Calculated properties

Within DFT (r2SCAN), the lanthanum copper phosphide LaCu<sub>3</sub>P<sub>2</sub> in P-3m1 is found to have a V/N of 16 Å3/atom.
Within PET-OMat-S (machine-learned potential), LaPtGa<sub>5</sub> intermetallic in P4/mmm is found to have a V/N of 20 Å3/atom.
the lanthanum nickel copper silicide La<sub>2</sub>NiCuSi<sub>4</sub> in Amm2 (+1.2% equibiaxial strain in (001)) was studied in DFT (PBEsol), where its V/N equals 18 Å3/atom.
La2V2B3 in C2/m was studied in PET-OMat-S (machine-learned potential), where its V/N equals 18 Å3/atom.
MgCdCo2Ni2In2 in P-4m2 (at 2 GPa) was studied in DFT (r2SCAN) (remark: doubtful), where its V/N equals 15 Å3/atom.
ZnInGaSnN<sub>4</sub> in Pm was studied in PET-OMat-S (machine-learned potential), where its V/N equals 14 Å3/atom.
HfTi<sub>3</sub>C<sub>2</sub>N<sub>2</sub> in Pmmm (-1% equibiaxial strain in (001)) was studied in DFT (PBEsol), where its V/N equals 10 Å3/atom.
Within DFT (r2SCAN), CrRh<sub>6</sub>Pt intermetallic in P4/mmm is found to have a V/N of 14 Å3/atom.
Within rev-vdW-DF2, TaSn<sub>2</sub>S<sub>2</sub>Se<sub>4</sub> in C2/m is found to have a V/N of 24 Å3/atom.
spinel Si<sub>3</sub>N<sub>4</sub> (uniaxial [110] strain of -1.6%) was studied in hybrid DFT (HSE06), where its V/N equals 8 Å3/atom. In experiments on unstrained Si3N4 (P63/m), the volume is 10.40 Å³/atom (295 K, diffraction).
Within MACE-MPA-0 (machine-learned potential), ordered Ta<sub>0.1</sub>Nb<sub>0.9</sub> in P4/mmm (+1% equibiaxial strain in (001)) is found to have a V/N of 18 Å3/atom.
C<sub>6</sub>H<sub>10</sub>INPbS<sub>2</sub> in P-1 was studied in rVV10, where its V/N equals 12 Å3/atom.